Calculated properties

PBEsol predicts that Li2ZnF4 in Fd-3m has a V/N of 10.2 Å³/atom.
r²SCAN gives AlMn₂B in Cmcm a density of 5.47 g/cm³, a formation energy with respect to competing phases of 96 meV/atom, an E_coh of 4.35 eV atom⁻¹ and a DOS(EF) of 0.47 per eV per atom.
r²SCAN+D4 gives As₂Se₃ (arsenic triselenide) in P1̄ a G of 6 GPa and an E of 16 GPa. As measured, As2Se3 (amorphous) has a shear modulus of 6.87 GPa (glass, listed for glass transition range) and a Young's modulus of 17.39 GPa.
r²SCAN predicts that SnIr₄Sb₃(103) in Pmmn has a γ_surf of 1.23 J m-2.
r²SCAN+rVV10 gives Ge3I4Br2 in C2/m a total magnetic moment per atom of 0.00 μB/atom.
r²SCAN predicts that Al₆Zn₂Cu₃Li₃SeS₁₃ in P1 has a G of 31 GPa and an E of 81 GPa.
r²SCAN predicts that MnCuS₂ in Cm has an E_f of -0.71 eV atom⁻¹.
r²SCAN+rVV10 predicts that In₃CuSe₅ in P1 has a V/N of 26.7 Å³/atom.
HSE06+D3 predicts that UOF₄ (uranium oxytetrafluoride) in Cmc2₁ has an E_f of -3.27 eV atom⁻¹. As measured, UOF4 (phase not stated) has a formation enthalpy of -1924.6 kJ/mol (298.15 K).
r²SCAN gives AgSr₄Te₅ in P3m1 a G of 12.6 GPa and an E of 33.6 GPa.
HSE06 predicts that Ba2YNbO6 in Fm-3m has a theoretical lowest direct bandgap of 4.55 eV, a density of 6.11 g/cm³ and a formation energy with respect to competing phases of -46 meV/atom. Experiment gives it a band gap of 3.8 eV (powder, diffuse reflectance) and a density of 6.11 g/cm³.
HSEsol predicts that LiMg16Zn15Te31F in Cm has an E_f of -0.84 eV atom⁻¹.
r²SCAN gives the (001) surface of Hf2GaAs3 in P-4m2 (remark: on (001), C next to Hf, H to As) a r2SCAN dissociative adsorption energy of CH₄ (adjacent fragments) of 1.45 eV.
r²SCANh gives Ca33Mn4GeO38 in R3 an E_f of -3.01 eV atom⁻¹.
r²SCAN predicts that Al₂Ti₈SbN₄ in Pmm2 has an E_f of -1.22 eV atom⁻¹.
r²SCAN+rVV10 gives NaOH·H2O in Pca21 a density of 1.87 g/cm³ and an E_coh of 3.59 eV atom⁻¹. In experiments on NaOH(H2O) (Pbca), the density is 1710 kg/m³, or 1.71 g/cm³.
r²SCAN predicts that the (112) surface of NbCoSi in Pnma (no spin) has a vacuum work function of 4.55 eV.
r²SCAN+U gives Cu₂PbO₄(211) in I4₁/a a γ_surf of 1.05 J m-2.
DD-r²SCANH gives MgCa₄S₅ in I4/m a theoretical energy gap of 4.29 eV.
r²SCAN+rVV10 predicts that TaS (tantalum monosulfide) in P4/nmm has a V/N of 15.5 Å³/atom.
r²SCAN predicts that MgGeWN₄ in R3 has a K0 of 139 GPa.
r²SCAN predicts that the (001) surface of Li2MgO2 in P42/nmc has a γ_surf of 0.93 J m-2.
r²SCAN+rVV10 predicts that Bi₃SbS₆ in Pmc2₁ has a density of 6.24 g/cm³, a formation energy with respect to competing phases of 5 meV/atom and an E_coh of 3.30 eV atom⁻¹.
DD-r²SCANH with spin-orbit coupling predicts that LaCa₃H₉ in Cm has a difference between the lowest direct and fundamental band gaps (E_dir − Eg) in DD-r2SCANH of 0.58 eV.
G₀W₀@r²SCAN gives ordered SiSe₁.₅S₀.₅ in Cm a theoretical fundamental band gap from G₀W₀ of 3.82 eV.
r²SCAN gives Ni₂Mg₃(110) in P2₁/m (treated as non-magnetic) a vacuum work function of 3.52 eV.
PBE0 predicts that CsRbP2S6 in Pmmn has a bandgap calculated with the PBE0 hybrid functional of 3.65 eV.
r²SCAN+rVV10 gives GeN in P6₃/mmc a K0 of 93 GPa.
r²SCAN gives NiZrN2 in R-3m a theoretical energy gap of 1.65 eV.
r²SCAN+rVV10 gives Ge₆SiTe₇(0001) in R3̄ a γ_surf of 0.15 J m-2.
r²SCAN predicts that Mn₃Co₅Pb₃BaF₂₄(100) in P1 (remark: may be polar) has a γ_surf of 0.46 J m-2.
r²SCAN gives MgBaPF in P4/nmm an E_f of -2.31 eV atom⁻¹.